Formula, Symmetry, Method, Volume [Å³/atom], experimental value
Sc9Ru4Rh3, Pm-3m, r2SCAN meta-GGA, 17, -
RbVMoCl6, P3m1, r2SCAN+rVV10, 28, -
ordered NbSe1.5S0.5, P3m1, r2SCAN+D4, 22, -
RbCrTi3O8, P1, r2SCAN+rVV10, 14, -
Fe2O3, C2, r2SCAN+U, 11, Fe2O3 (R-3c): volume = 10.04 Å³/atom (diffraction)
Ba3Ni2Tc2O12, R3m, r2SCAN+U, 13, -
VI2, P-3m1, PBE+D3, 30, -
S2O2Cl5, R3, r2SCAN+D4, 24, -
Pd2AuIn4Ga2, C2/m, r2SCAN meta-GGA, 21, -
ThUSb2As2, I4mm, r2SCAN+rVV10, 26, -
CoV2S4, Fd-3m, r2SCAN meta-GGA, 18, -
Pd2TiBO5, P4/nmm, r2SCAN meta-GGA, 11, -